TlGaSeTe (P-6m2); PBE+D3(BJ); cell volume per atom 30 Å³/atom
GeZr2NbO8 (P-4m2); MACE-MPA-0 (machine-learned potential); cell volume per atom 11 Å³/atom
HfTiO4 (Pmn2_1), at 2 GPa; PBE; cell volume per atom 12 Å³/atom
MgZnO2 (R-3m), +4.5% uniaxial strain along [0001]; MACE-MPA-0 (machine-learned potential); cell volume per atom 10 Å³/atom
δ-WN (P-6m2); PBEsol; cell volume per atom 10 Å³/atom; vs observed: volume 10.23 Å³/atom (diffraction)
TaNb3N4 (R-3m), at 1.5 GPa; r²SCAN; cell volume per atom 11 Å³/atom
Ga2AlN3 (P3m1), at 12 GPa; CHGNet 0.3.0+D3(BJ) (machine-learned potential); cell volume per atom 10 Å³/atom
CdZnTe2 (R-3m); LDA; cell volume per atom 24 Å³/atom
RbPbI2Br (Pmmm), at 3 GPa; optB88-vdW; cell volume per atom 39 Å³/atom
HfZr3Se8 (P-4m2), at 1 GPa; PET-MAD-S 1.6 (machine-learned potential); cell volume per atom 24 Å³/atom
BiSbSe2Te (R3m), +0.75% biaxial strain in the (0001) plane; PET-OMat-S+D3(BJ) (machine-learned potential); cell volume per atom 29 Å³/atom
NiSc (Pm-3m), -3% biaxial strain in the (001) plane; r²SCAN; cell volume per atom 15 Å³/atom; vs observed: unstrained NiSc (Pm-3m): volume 15.94 Å³/atom (diffraction)
MoO2 (Fm-3m); r²SCAN+D3(BJ); cell volume per atom 10 Å³/atom; vs observed: MoO2 (P21/c): volume 10.96 Å³/atom (diffraction)
MgCo2F8 (I422); PBE+U; cell volume per atom 16 Å³/atom
orthorhombic LaYO3 (Pnma); PBE; cell volume per atom 15 Å³/atom
half-Heusler LuNiSb (F-43m); WC; cell volume per atom 20 Å³/atom; vs observed: volume 20.04 Å³/atom (diffraction)
InAl2BN4 (Pm); PBE; cell volume per atom 11 Å³/atom
GeO2 (C2); PBEsol; cell volume per atom 20 Å³/atom; vs observed: GeO2 (P42/mnm): volume 9.20 Å³/atom (diffraction)
NaBiSn2O6 (P4mm); PBE; cell volume per atom 14 Å³/atom
WMoN2 (C2/m), -1% uniaxial strain along [010]; PBE; cell volume per atom 10 Å³/atom
AlCd2 (I4/mmm); MACE-MPA-0 (machine-learned potential); cell volume per atom 22 Å³/atom
In3V3N8 (P-6), -1.6% biaxial strain in the (0001) plane; PBE; cell volume per atom 15 Å³/atom
ZnCdSn4O6 (Cm); PBE; cell volume per atom 18 Å³/atom
W4Se5S3 (Cm), -3.6% biaxial strain in the (100) plane; GFN1-xTB (tight binding); cell volume per atom 17 Å³/atom
L10 NiFe (P4/mmm), -2% biaxial strain in the (001) plane; SevenNet-l3i5 (machine-learned potential); cell volume per atom 11 Å³/atom; vs observed: unstrained NiFe (P4/mmm): volume 11.49 Å³/atom (diffraction)
Cr6Cu2CN (Fm-3m); PBEsol; cell volume per atom 11 Å³/atom
KBiHf2O6 (Pmm2), +1.5% uniaxial strain along [100]; PET-OMat-S (machine-learned potential); cell volume per atom 14 Å³/atom
thortveitite (Sc2Si2O7) (C2/m); PBEsol; cell volume per atom 12 Å³/atom; vs observed: volume 11.47 Å³/atom (diffraction)
Sc2Ru3Pd3C2 (P-4m2); r²SCAN; cell volume per atom 14 Å³/atom
Mg2CdCaTe4 (Cm); PBEsol; cell volume per atom 36 Å³/atom
HfWCSi (R3m); PET-OMat-S (machine-learned potential); cell volume per atom 14 Å³/atom
Li2AuSn (F-43m), at 1.5 GPa; PET-OMat-S (machine-learned potential); cell volume per atom 17 Å³/atom; vs observed: Li2AuSn (F-43m) at ambient pressure: volume 16.68 Å³/atom (diffraction)